Formula; Space group; Case; Method; Remark; Result; experiment
monoclinic ordered Ge0.5Si0.5O2; C2; (001) slab, film 12.7 angstroms in thickness; r²SCAN; -; IP 8.4 eV; -
ScInN2; R-3m; (11-20) surface, 6.5 Å film; GGA-PBEsol; -; electron affinity (EA) 4.2 eV; -
orthorhombic CsRb6Na5O12; Pmm2; -; r²SCAN; -; average electron effective mass 2.06 m_e; -
InB3P2Sb2; R3m; Cd substituting for In, 1 in 4; GGA-PBE; -; calculated HOMO-LUMO gap 0.000 eV; -
BiSbTe3; -; substitutional manganese impurity at the bismuth site (MnBi) in a sheet, 1 out of 4; r²SCAN; -; "calculated maximum bandgap in the neighbourhood of the Fermi energy 0.772 eV; calculated HOMO-LUMO gap 0.000 eV"; -
orthorhombic indium oxide; Pbcn; (010) slab, film 8.4 angstroms in thickness; MACE-MPA-0+D3(BJ) (machine-learned potential); -; surface energy σ 1.6 J/m^2; -
bcc iron; Im-3m; -; DFT-LDA; -; cell volume per atom 11 Å^3/atom; volume = 11.64 Å³/atom (10 K, diffraction)
hexagonal NbMoSe2Te2; P-6m2; substitutional vanadium impurity at the niobium site, 11.1% V doping; PBE+D3(BJ); doubtful; "DOS near EF (about ±0.4 eV) 0.452 states/eV per atom; electron spin polarization in an energy window around EF -4.21 %"; -
orthorhombic ordered W0.5Mo0.5O3; Pmn21; atomically thin sheet, layer count 2; GGA-PBE; -; IP 8.8 eV; -
trigonal FeMo2; P-3m1; (11-20) slab, film 10.9 angstroms in thickness; GGA-PBEsol; -; vacuum work function 4.7 eV; -
BaFe2Al9; P6/mmm; neutral Al vacancy (10-fold site), 24-atom cell, from the pure elements; GGA-PBE; doubtful: it includes the strain energy of another functional's geometry; formation energy 2.0 eV; -
tetragonal Ge5HfN8; I-4; substitutional antimony impurity at the germanium site (SbGe) (site 2 of 2), 1 out of 10; GGA-PBE; doubtful: it includes the strain energy of another functional's geometry; ΔE_sub 2.0 eV; -